- tetragonal Sr$_2$Rh$_3$PtBi$_4$ (space group P$\bar{4}$m2, #115): r²SCAN+rVV10 Sr-site V$_{zz}$ -0.16 ×10²¹ V/m², quadrupole asymmetry parameter for strontium 0.29, absolute value of the nuclear quadrupole coupling constant of strontium 1.16 MHz, highest NQR transition frequency for Sr 0.192 MHz
- triclinic copper(II) nitrate (space group P$\bar{1}$, #2): r²SCAN+U+rVV10 cell volume per atom 10 A^3/atom [measured: Cu(NO3)2 (Pmn21): volume = 12.92 Å³/atom (diffraction)]